First-principles data

At the r²SCAN level, tetragonal ZrTi₂CN₂ in No. 107 shows a volume of 10.7 Å³ per atom.

At the MACE-MPA-0 (machine-learned potential) level, tetragonal BiY₂O₂ in No. 139 shows a volume of 20.5 Å³ per atom.

At the PET-OMat-S (machine-learned potential) level, Ti3Cr2N5 in C2/m shows a volume of 9.3 Å³ per atom.

At the PET-MAD-S 1.6 (machine-learned potential) level, cubic PdAs₂ in No. 205 shows a volume of 18.5 Å³ per atom. In experiments on PdAs2 (Pa-3), the volume is 17.87 Å³/atom (diffraction).